Computed values

[GFN1-xTB (tight binding)] monoclinic ordered Ge0.875Sn0.125 in Cm, monoclinic: volume = 25 Å³/atom
[DFT-PBEsol] cubic AsCa3F3 in Pm-3m, cubic: volume = 22 Å³/atom
[DFT-PBEsol] orthorhombic sodium metaniobate (NaNbO3) in Amm2, orthorhombic: longest distance from Nb to its first shell of neighbours = 2.114 Å
[DFT-PBEsol] tetragonal ordered Na0.4Li0.6F in I4/mmm, tetragonal, -1.5% biaxial strain in the (001) plane: strain normal to the (001) plane = 0.794 %
[RPBE] monoclinic In3Mn2Rh2Sb in Pm, monoclinic, on the lattice of Mn2Rh2SbBi3: theoretical band gap = 0.0 eV
[DFT-PBEsol] tetragonal ordered Sn0.1Si0.9 in I-4m2, tetragonal: volume = 21 Å³/atom
[PET-OMat-S (machine-learned potential)] tetragonal Bi3K5Sr2 in I4/mmm, tetragonal (remark: without LO-TO splitting): top optical phonon = 121 cm-1
[MACE-MPA-0 (machine-learned potential)] trigonal Cu2GaInO4 in P-3m1, trigonal, -2.4% uniaxial strain along [1-100]: energy relative to the unstrained cell = 2.966 meV/atom, uniaxial stress, positive in tension = -2.989 GPa
[HSE06@PBE] cubic Cd3Na2Te4 in P-43m, cubic, at 1.5 GPa: theoretical band gap = 1.8 eV
[DFT-r2SCAN] CdCl2-type cobaltous chloride in R-3m, rhombohedral, -2.25% biaxial strain in the (0001) plane: largest spin moment on one atom = 2.546 μB; vs measured: unstrained CoCl2 (rhombohedral, R-3m): ordered moment = 3 μB (for Co, neutron diffraction)
[PET-OMat-S (machine-learned potential)] orthorhombic AgCo2CuNb2 in Pmma, orthorhombic, +4.5% shear strain between [100] and [010]: energy relative to the unstrained cell = 6.126 meV/atom, shear stress = 2.993 GPa
[DFT (LDA)] Pb4SSeTe2 in C2/m: volume = 29 Å³/atom
[PET-OMAD-S (machine-learned potential)] orthorhombic Br4CsKPd in Pmmm, orthorhombic (remark: without LO-TO splitting): top optical phonon = 255 cm-1
[HSE06@PBE] w-boron nitride, +1.5% uniaxial strain along [11-20]: theoretical band gap = 6.6 eV; vs measured: unstrained BN (hexagonal, P63/mmc): band gap = 5.95 eV (single crystal, direct, estimated from experiment)
[DFT-PBEsol] rhombohedral Cr2CuInSe6 in R3, rhombohedral: theoretical band gap = 0.0 eV
[PET-OMat-S (machine-learned potential)] orthorhombic O4SiZr3 in Imm2, orthorhombic: lowest optical phonon at the zone centre (negative if imaginary) = -225.4 cm⁻¹
[DFT (LDA)] tetragonal O6SnSr2Ti in P4/mcc, tetragonal (remark: doubtful: it includes the strain energy of another functional's geometry): energy relative to the I4/m order = 8.350 meV/atom
[DFT-PBE] Au in Fm-3m, +1.5% biaxial strain in the (001) plane: density = 18.19 g/cm³, mean distance to the nearest neighbour = 2.921 Å, shortest distance from Au to its first shell of neighbours = 2.921 Å, longest distance from Au to its first shell of neighbours = 2.983 Å, strain normal to the (001) plane = -2.731 %; vs measured: unstrained Au (Fm-3m): density = 19.32 g/cm³ (cast)
[DFT-PBE] SmAuGa3 in I-4m2: density = 8.960 g/cm³, mean distance to the nearest neighbour = 2.709 Å, lattice constant a = 4.365 Å, lattice constant c = 10.83 Å, mean distance from the Au site to its 4 nearest neighbours = 2.629 Å
[DFT-PBE] trigonal ordered Sc0.5Ga0.5N in P3m1, trigonal, on the lattice of ScInN2: lowest optical phonon at the zone centre (negative if imaginary) = 145.0 cm⁻¹, mean electronic relative permittivity = 7.444
[SevenNet-0 (machine-learned potential)] CuZn3O4 in Imm2 (remark: doubtful: it relaxed to a cell whose proportions differ from the given one's by over 8%): shear modulus (Hill average) = 32.08 GPa, Young's modulus (Hill average) = 87.89 GPa, Poisson's ratio (Hill average) = 0.370, longitudinal speed of sound in a polycrystal = 5.205 km/s, transverse speed of sound in a polycrystal = 2.365 km/s, elastic Debye temperature = 349.5 K
[DFT-PBEsol] TiO2 in P6222: energy of formation = -3.0 eV/atom; vs measured: TiO2 (TiO2 type): formation enthalpy = -945 kJ/mol
[PET-MAD-S 1.6+D3(BJ) (machine-learned potential)] chalcopyrite AgGaSe2 in I-42d, +1.5% biaxial strain in the (001) plane: volume = 25 Å³/atom; vs measured: unstrained AgGaSe2 (I-42d): volume = 24.42 Å³/atom (diffraction)
[PBE+rVV10L] rhombohedral HgMnSSe in R3m, rhombohedral: theoretical band gap = 0.0 eV
[DFT-PBEsol] Fe3Ni3Si2 in Pmmm, +1% biaxial strain in the (100) plane: net moment = 0.8 μB/atom
[DFT-PBEsol] rhombohedral AlGaO6Zn3 in R3m, rhombohedral: energy of formation = -1.9 eV/atom
[EAM (force field)] hcp Ag in P63/mmc, +1.2% biaxial strain in the (10-10) plane: volume = 17 Å³/atom; vs measured: unstrained Ag (P63/mmc): volume = 17.81 Å³/atom (diffraction)
[DFT-PBE] cubic AlCoMnSi in F-43m, cubic, -0.75% uniaxial strain along [111] (remark: doubtful): density of states within about 0.2 eV of the Fermi level = 0.737 states/eV per atom
[PBE+D3(BJ)] tetragonal ordered In0.5Al0.5Sb in P-4m2, tetragonal, +0.5% uniaxial strain along [100]: volume = 32 Å³/atom
[DFT-PBE] orthorhombic CdIn2Se2Te2 in Aem2, orthorhombic: energy of formation = -0.5 eV/atom
[DFT-PBEsol] mikasaite (Fe2O12S3), -2% biaxial strain in the (0001) plane: lattice constant a = 8.116 Å, lattice constant c = 22.77 Å, density = 3.067 g/cm³, mean distance to the nearest neighbour = 1.537 Å, shortest distance from O to its first shell of neighbours = 1.474 Å, longest distance from O to its first shell of neighbours = 1.482 Å; vs measured: unstrained Fe2O12S3 (R-3): a = 8.236, c = 22.166 Å, density = 3.097 g/cm³
[DFT-PBEsol] trigonal LuO3Sc in P3m1, trigonal: hole mass (harmonic mean over directions) = 0.838 m_e